Calculated properties

With HISS, we obtain for C₉H₁₁ClN₂O (#2) a calculated direct gap Eg,dir of 4.135 eV.

Calculations on AlLu₃O₆ (#36) (+3.6% biaxial strain parallel to (100), zero out-of-plane strain) with HSE06 yield a calculated direct gap Eg,dir of 5.638 eV, a ΔE vs. the undeformed cell of 35.11 meV per atom and a mean in-plane stress σ∥ (positive = tensile) of 11.49 GPa.

With r²SCAN, we obtain for AuBi₂FS₃ (#11) (remark: doubtful: the gap is so narrow that the bands may be crossed or inverted) a calculated direct gap Eg,dir of 0.732 eV.

With LDA, we obtain for C₁₄H₁₆Cl₂N₂O₆ (#2) (under 1.5 GPa pressure) a calculated direct gap Eg,dir of 1.367 eV.

With HSE06, we obtain for kesterite Cu2ZnGeS4 (I-4) (-1% uniaxial strain along [110]) a calculated direct gap Eg,dir of 1.978 eV and a median energy of optical transitions of 6.381 eV. In the lab, unstrained Cu2ZnGeS4 (I-4) shows a band gap of 2.25 eV (single crystal, spectroscopic ellipsometry at room temperature).

With r2SCAN+rVV10, we obtain for SZn (#63) a calculated direct gap Eg,dir of 2.674 eV. In the lab, SZn (F-43m) shows a band gap of 3.7 eV (295 K, optical transmission).

Calculations on Cu₂HPSe₄ (#1) (lattice fixed to that of Cu₂HPS₄) with HSE06 yield a calculated direct gap Eg,dir of 1.750 eV.

With LDA, we obtain for AlB2N2P (P3m1) a calculated direct gap Eg,dir of 1.375 eV.